DFT results

formula  space group  case  method  average volume per atom [A^3/atom]  measured
AlB2-type yttrium diboride  -  -3% uniaxial deformation along [112̄0]  GGA-PBEsol  11.6  unstrained YB2 (P6/mmm): volume 12.12 Å³/atom (diffraction)
InAlPSb  Pmm2, no. 25  at 1.5 GPa  GGA-PBEsol  21.2  -
LiAg3Pd2H4  Amm2  -1% uniaxial strain along [100]  GGA-PBE  11.4  -
TeSe  P4/mmm  -  GGA-PBEsol  26.2  -
CaF2-type nickel disilicide  -  at 12 GPa  r²SCAN  12.2  NiSi2 (Fm-3m) at ambient pressure: volume 13.17 Å³/atom (diffraction)
rock-salt potassium bromide  Fm3̄m, no. 225  -  MACE-MPA-0 (machine-learned potential)  37.5  volume 35.94 Å³/atom (diffraction)
InAlO₃  R32, no. 155  -  MACE-MPA-0 (machine-learned potential)  10.8  -
SiGe  I-4m2  -  PET-OMAD-S (machine-learned potential)  21.3  -
MgAl2ZrO6  R32  at 3 GPa  rigid-ion Morse (force field)  9.4  -
ScInN₂  C2/m, no. 12  +0.8% biaxial strain parallel to (001)  PET-OMAD-S (machine-learned potential)  12.0  -
CsRbPtI₆  F4̄3m, no. 216  -  revTPSS  42.1  -
bismuth antimonide  R3m, no. 160  -  LDA  31.6  -
Sn₆SiO₈  P6₃mc, no. 186  +0.5% uniaxial deformation along [0001]  PET-OMat-S (machine-learned potential)  19.1  unstrained Sn6SiO8 (P63mc): volume 18.77 Å³/atom (diffraction)
niobium pentoxide  Cmmm, no. 65  -1.2% uniaxial deformation along [100]  WC  13.8  unstrained Nb2O5 (C2/c): volume 11.91 Å³/atom (diffraction)
ZrNbSi₂  Pmmm, no. 47  -  GGA-PBEsol  16.4  -
BiSbO₂Te₂  Cmmm, no. 65  at 1.5 GPa  PET-OMat-S (machine-learned potential)  23.7  -